Task: estimate the SevenNet-l3i5 (machine-learned potential) result for CdZn5O6 (P-4m2).
Answer: atomic volume 13.1 Å3/atom

Task: estimate the GFN1-xTB (tight binding) result for Si2CGe (R3m).
Answer: atomic volume 16.6 Å3/atom

Measurements on unstrained Li3N (P6/mmm) find a volume of 11.36 Å³/atom (diffraction).
Task: estimate the PBEsol result for α-Li₃N (+1% [0001] uniaxial strain).
Answer: atomic volume 11.0 Å3/atom

Task: estimate the r²SCAN result for SrCaGaTaO₆ (I-4, tetragonal) ((001)-plane biaxial strain: +1.2%).
Answer: atomic volume 12.1 Å3/atom

In the lab, GeO2 (P42/mnm) at ambient pressure shows a volume of 9.22 Å³/atom (diffraction).
Task: estimate the LDA result for beta-quartz GeO₂ (P6₂22, hexagonal) (under an applied pressure of 3 GPa).
Answer: atomic volume 15.7 Å3/atom

Task: estimate the PBEsol result for InGaN2 (P3m1) (+0.5% uniaxial strain along [0001]).
Answer: atomic volume 13.4 Å3/atom

Task: estimate the PBE+D3 result for ordered Mg₀.₂₅Zn₀.₇₅S₀.₅Se₀.₅ (P3m1, trigonal).
Answer: atomic volume 21.8 Å3/atom

Task: estimate the PET-MAD-S 1.6+D3(BJ) (machine-learned potential) result for HfSnTe₂Se₂ (C2, monoclinic).
Answer: atomic volume 34.6 Å3/atom

Task: estimate the PBE result for Zn₂AsI (P-6m2, hexagonal) (under an applied pressure of 2 GPa).
Answer: atomic volume 22.3 Å3/atom

Q: What does PBE give for Ba₂Zr₂N₃F₃ (P4mm, tetragonal)?
A: The atomic volume is 17.6 Å3/atom.

Task: estimate the PBEsol result for PtPdNi₂Ge₄ (Pm, monoclinic) ((001)-plane biaxial strain: -2%).
Answer: atomic volume 14.4 Å3/atom

Q: What does PBE give for PdNi₆CuIn₄ (Pmm2, orthorhombic)?
A: The atomic volume is 16.5 Å3/atom.

When TaPd3 (I4/mmm) is measured, the volume is 15.01 Å³/atom (diffraction).
Task: estimate the r²SCAN+rVV10 result for TiAl3-type TaPd₃.
Answer: atomic volume 15.1 Å3/atom

Q: What does PBE+D3(BJ) give for HfMoS4 (P-6m2) (-0.5% biaxial strain in the (0001) plane)?
A: The atomic volume is 19.0 Å3/atom.

Experiment gives SiC (24-layer polytype, R3m) a volume of 10.37 Å³/atom (diffraction).
Q: What does PBE+D4 give for SiC (Cm, monoclinic)?
A: The atomic volume is 10.9 Å3/atom.

Q: What does rev-vdW-DF2 give for TaSnPt₂Te₈ (P2/m, monoclinic)?
A: The atomic volume is 27.8 Å3/atom.